Calculated properties

compound; symmetry; case; functional; remark; result; experimental value
ordered W0.5Mo0.5S2; P-6m2; bismuth atom occupying a molybdenum lattice site, site fraction 1/4; PBE+D3(BJ); -; "length of lattice vector a 3.253 Å; length of lattice vector c 11.93 Å; average of the 6 shortest interatomic distances from the doping site 2.618 Å; per-atom volume change ΔV/V_0 5.068 %"; -
In2GaSb3; Imm2; -; DFT (PBEsol); -; "Hill-averaged shear modulus G_H 23.66 GPa; Young's modulus (Voigt–Reuss–Hill average) 60.70 GPa; ν_H 0.283; H_V (empirical estimate) 3.572 GPa; v_L (polycrystal) 3.702 km/s; isotropic aggregate V_S 2.037 km/s"; -
ThCr2Si2-type LaPd2As2; -; cadmium atom occupying a palladium lattice site, site fraction 1/10; DFT-LDA; -; density of states within about 0.4 eV of the Fermi energy 0.396 states/eV per atom; -
Mo3ReS8; Pmm2; -; PBE+D3(BJ); -; "length of lattice vector a 3.134 Å; unit-cell parameter b 12.05 Å; length of lattice vector c 5.452 Å"; -
MgCdZn2O4; Cm; -; DFT (PBEsol); -; formation energy from the elements -1.65 eV/atom; -
TaNbCN; P3m1; -; DFT (r2SCAN); -; formation energy from the elements -0.98 eV/atom; -
SnO2 (tin dioxide); P4_2/nmc; (1 0 0) slab, 10.8 Å thick film; DFT (PBE); -; calculated minimum vertical band gap 0.545 eV; bulk SnO2 (P42/mnm): band gap = 3.6 eV (bulk)
LiSc; P4/nmm; (100) surface, 6.4 Å film; DFT (PBEsol); -; surface energy per unit area 0.87 J m-2; -
In4GaAlN6; Cm; -; DFT (PBEsol); -; "v_L (polycrystal) 6.209 km/s; isotropic aggregate V_S 3.312 km/s; Debye temperature from elastic constants 459.8 K"; -
Sc3AlN4; C2/m; (010) surface, 6.2 Å film; DFT (PBEsol); -; surface energy per unit area 2.64 J m-2; -
Cd2MgSeTe2; P3m1; -; DFT (PBEsol); -; electron effective mass m* 0.09 mₑ; -
TlI (thallium(I) iodide); I4/mmm; cadmium atom occupying a thallium lattice site, (001)-oriented, in-plane biaxial strain of +1%, 1 of 16 sites doped; hybrid DFT (HSE06); -; "calculated largest E_g near the Fermi energy 0.991 eV; calculated HOMO-LUMO energy gap ΔE_HL 0.542 eV; total magnetic moment per cell 1 μB; largest on-site spin moment 0.353 μB"; undoped TlI (Cmcm): band gap = 2.79 eV
rock-salt magnesium sulfide(0 0 1) slab; -; 7.8 Å thick film; DFT (PBEsol); -; electron affinity 2.91 eV; -
Sn3C2Ge; P3m1; -; DFT-LDA; doubtful: it includes the strain energy of another functional's geometry; formation energy from the elements 0.83 eV/atom; -
CuCrS2; R3m; -; DFT (r2SCAN); -; "length of lattice vector a 3.513 Å; length of lattice vector c 18.34 Å"; a = 3.482, c = 18.686 Å (diffraction)
In5N4As(1 0 0) slab; Imm2; 5.5 Å thick film; DFT (r2SCAN); -; ionisation energy 5.12 eV; -
GaAlN2; Cm; neutral Ga vacancy (site 1 of 3), 24-atom cell, from the pure elements; SevenNet-l3i5 (machine-learned potential); -; defect formation energy 7.21 eV; -
HfSi2N4; Pm; -; PBE0@PBE; -; calculated electronic band gap 4.47 eV; -
chalcopyrite In0.5Ga0.5P(1 1 0) slab; I-42d; 8.0 Å thick film; DFT (PBEsol); -; surface energy per unit area 0.76 J m-2; -
rhombohedral chromium(III) chloride; -; nanosheet, 1 ML; LDA (VWN)+U; -; magnetization M 0.75 μB per atom; -
ordered Ge0.5SiSn0.5C; I-4m2; neutral tin monovacancy, supercell of 30 atoms; DFT (PBEsol); -; density of states within about 0.4 eV of the Fermi energy 0.218 states/eV per atom; -
Ti2N2O(1 1 0) slab; Cmc2_1; 10.4 Å thick film; DFT (PBE); doubtful: the cells may differ in a second way, such as a distortion that only some of them made, so their differences needn't come from the stated change; surface energy per unit area 0.78 J m-2; -
In2Al2As2SbP; Pm; Si substituting for As (site 2 of 2), 12.5% Si; DFT (PBE); -; "length of lattice vector a 6.040 Å; unit-cell parameter b 4.228 Å; length of lattice vector c 8.494 Å; average of the 4 shortest interatomic distances from the doping site 2.556 Å; per-atom volume change ΔV/V_0 -0.246 %"; -
rock-salt quicklime(1 1 0) slab; -; 13.3 Å thick film; HSE06@PBE; -; calculated electronic band gap 3.65 eV; bulk CaO (rocksalt, Fm-3m): band gap = 6.9 eV
ZrSi2N4; P21/m; -; DFT (PBEsol); doubtful; electron effective mass m* 1.59 mₑ; -
ordered Hf0.5Ti0.5O2; P-42_1m; -; MACE-MPA-0 (machine-learned potential); -; average volume per atom 11.7 Å³ per atom; -
GeSc2SeS3; Imm2; -; DFT (PBE); -; average distance between S and its 4 nearest neighbours 2.665 Å; -
Ga2AlP3(11-20) slab; P3m1; 3.8 Å thick film; DFT-LDA; -; ionisation energy 5.87 eV; -
wurtzite gallium nitride(10-10) slab; P6_3mc; 8.3 Å thick film; DFT (r2SCAN); -; electron affinity 3.82 eV; electron affinity = 4.06 eV ((10-10) face, scanning tunnelling spectroscopy in vacuum)
ordered Al0.6In0.4As0.6Sb0.4; Cm; -; r2SCAN0; -; calculated electronic band gap 2.36 eV; -
1:2 ordered perovskite barium magnesium niobate; -; titanium atom occupying a niobium lattice site, 25% Ti substitution; hybrid DFT (HSE06); doubtful: the cells may be in different spin or electronic states, so their differences needn't come from the stated change; "calculated largest E_g near the Fermi energy 3.863 eV; total magnetic moment per cell 1 μB; largest on-site spin moment 0.164 μB"; -
PtS2 (platinum disulfide); P-3m1; -; PBE+D3(BJ); -; average volume per atom 17.3 Å³ per atom; volume = 18.26 Å³/atom (diffraction)